{"compound": "AlAs", "system": "indium at the aluminum position, site fraction 1/16", "measured": "undoped AlAs (F-43m): band gap 2.16 eV", "method": "r2SCAN+D3(BJ)", "calculated widest band gap in the vicinity of the Fermi level [eV]": 1.805, "calculated energy gap between occupied and unoccupied states [eV]": 1.805}
{"compound": "HgO", "space_group": "P3₂21", "system": "beryllium at the mercury position, doped with 16.7% beryllium", "measured": "undoped HgO (Pnma): band gap 2.21 eV (300 K)", "method": "DD-r2SCANH", "calculated widest band gap in the vicinity of the Fermi level [eV]": 2.929, "calculated energy gap between occupied and unoccupied states [eV]": 2.929}
{"compound": "MgGa₂SiN₄", "space_group": "I4̄2m", "system": "germanium at the gallium position, site fraction 1/10", "method": "HSE06", "calculated widest band gap in the vicinity of the Fermi level [eV]": 3.975, "calculated energy gap between occupied and unoccupied states [eV]": 0.000}
{"compound": "RhTeBr", "system": "sulfur at the bromine position in a sheet, site fraction 1/12", "method": "HISS", "calculated widest band gap in the vicinity of the Fermi level [eV]": 1.331, "calculated energy gap between occupied and unoccupied states [eV]": 1.331, "net magnetic moment of the simulation cell (spin only) [μB]": 1, "largest local magnetic moment (spin contribution) [μB]": 0.434}
{"compound": "Cs₂Cd₂SPo₂", "space_group": "C2/m", "system": "neutral cadmium-site vacancy, 28-atom supercell", "method": "DD-RSH-CAM", "remark": "doubtful", "calculated widest band gap in the vicinity of the Fermi level [eV]": 1.300, "net magnetic moment of the simulation cell (spin only) [μB]": 0.000, "largest local magnetic moment (spin contribution) [μB]": 0.088}
{"compound": "CaO", "system": "arsenic at the oxygen position, site fraction 1/16", "measured": "undoped CaO (Fm-3m): band gap 6.9 eV (direct, from optical data)", "method": "HSE06", "calculated widest band gap in the vicinity of the Fermi level [eV]": 3.252, "calculated energy gap between occupied and unoccupied states [eV]": 0.000, "net magnetic moment of the simulation cell (spin only) [μB]": 1, "largest local magnetic moment (spin contribution) [μB]": 0.370}
{"compound": "Pb₃CdTe₄", "space_group": "R3̄m", "method": "HSE06", "calculated widest band gap in the vicinity of the Fermi level [eV]": 0.798, "calculated energy gap between occupied and unoccupied states [eV]": 0.798}
{"compound": "TlAlI₄", "space_group": "P2₁/c", "method": "DD-r2SCANH", "calculated widest band gap in the vicinity of the Fermi level [eV]": 5.364, "calculated energy gap between occupied and unoccupied states [eV]": 5.364}
{"compound": "fergusonite GdTaO₄", "space_group": "C2/c", "system": "tin at the tantalum position, site fraction 1/4", "method": "HSE06", "calculated widest band gap in the vicinity of the Fermi level [eV]": 4.843, "calculated energy gap between occupied and unoccupied states [eV]": 0.131, "net magnetic moment of the simulation cell (spin only) [μB]": 27, "largest local magnetic moment (spin contribution) [μB]": 6.938}
{"compound": "Al₂Se₂Te", "space_group": "I4₁md", "system": "arsenic at the selenium position, site fraction 1/16", "method": "HSE06", "calculated widest band gap in the vicinity of the Fermi level [eV]": 1.882, "calculated energy gap between occupied and unoccupied states [eV]": 1.147, "net magnetic moment of the simulation cell (spin only) [μB]": 1, "largest local magnetic moment (spin contribution) [μB]": 0.329}
{"compound": "In5GaSe3S3", "space_group": "P1", "method": "rev-vdW-DF2", "calculated widest band gap in the vicinity of the Fermi level [eV]": 0.543, "calculated energy gap between occupied and unoccupied states [eV]": 0.543}
{"compound": "CrAlF₆", "space_group": "R3̄", "system": "cadmium at the aluminum position, site fraction 1/4", "method": "r2SCAN+rVV10", "calculated widest band gap in the vicinity of the Fermi level [eV]": 2.782, "calculated energy gap between occupied and unoccupied states [eV]": 0.000}
{"compound": "chalcopyrite ZnSiAs₂", "measured": "band gap 1.74 eV", "method": "HSE06", "calculated widest band gap in the vicinity of the Fermi level [eV]": 1.819, "calculated energy gap between occupied and unoccupied states [eV]": 1.819}
{"compound": "Sn₃S₄Se₂", "system": "neutral selenium-site vacancy in a sheet, 27-atom supercell", "method": "HSE06@PBE", "calculated widest band gap in the vicinity of the Fermi level [eV]": 1.408, "calculated energy gap between occupied and unoccupied states [eV]": 1.408}
{"compound": "CaMg₆ZnO₈", "space_group": "P4/mmm", "system": "neutral magnesium-site vacancy (site 3 of 3), 32-atom supercell", "method": "DD-RSH-CAM", "calculated widest band gap in the vicinity of the Fermi level [eV]": 4.286, "largest local magnetic moment (spin contribution) [μB]": 0.683}
{"compound": "Pb₆Se₅Te", "space_group": "Pmmm", "system": "neutral tellurium-on-selenium antisite (site 3 of 3), 24-atom supercell", "method": "HSE06", "calculated widest band gap in the vicinity of the Fermi level [eV]": 0.695, "calculated energy gap between occupied and unoccupied states [eV]": 0.695}
{"compound": "rock-salt ZnO", "space_group": "Fm3̄m", "measured": "ZnO (phase not stated): band gap 3.2 eV (probably optical gap)", "method": "r2SCANh", "calculated widest band gap in the vicinity of the Fermi level [eV]": 2.557, "calculated energy gap between occupied and unoccupied states [eV]": 2.557}
{"compound": "Y2Sc4O9", "space_group": "Cm", "system": "neutral Sc-on-Y antisite (site 2 of 2), 30-atom cell", "method": "PBEsol", "calculated widest band gap in the vicinity of the Fermi level [eV]": 3.607, "calculated energy gap between occupied and unoccupied states [eV]": 3.607}
{"compound": "Sn₂Ge₅Si₅", "space_group": "P4̄m2", "system": "antimony at the tin position, site fraction 1/4", "method": "HSE06", "calculated widest band gap in the vicinity of the Fermi level [eV]": 0.805, "calculated energy gap between occupied and unoccupied states [eV]": 0.000}
{"compound": "hexagonal CdTe", "system": "zirconium at the cadmium position, site fraction 1/18", "measured": "CdTe (wurtzite, P63mc): band gap 1.53 eV (nanostructure, micro-photoluminescence)", "method": "r2SCAN+rVV10", "remark": "doubtful: the moment doesn't fit the electron count, so bands are partly filled on this k-mesh", "calculated widest band gap in the vicinity of the Fermi level [eV]": 1.305, "calculated energy gap between occupied and unoccupied states [eV]": 0.000}
{"compound": "SrHOBr", "space_group": "C2/m", "system": "N substituting for O, 1 in 8", "method": "evGW@r2SCAN", "remark": "doubtful", "calculated widest band gap in the vicinity of the Fermi level [eV]": 4.956}
{"compound": "ordered CaSe₀.₅Te₀.₅", "space_group": "P4/mmm", "system": "arsenic at the selenium position, doped with 25% arsenic", "method": "LDA", "calculated widest band gap in the vicinity of the Fermi level [eV]": 1.331, "calculated energy gap between occupied and unoccupied states [eV]": 0.000}
{"compound": "SnGeSi₁₀", "space_group": "P3m1", "method": "HSE06", "calculated widest band gap in the vicinity of the Fermi level [eV]": 0.471, "calculated energy gap between occupied and unoccupied states [eV]": 0.471}
{"compound": "langasite-type Ba₃Ga₃Si₂NbO₁₄", "system": "hydrogen at the oxygen position (site 1 of 3), doped with 3.57% hydrogen", "method": "LDA", "calculated widest band gap in the vicinity of the Fermi level [eV]": 3.535, "calculated energy gap between occupied and unoccupied states [eV]": 0.000}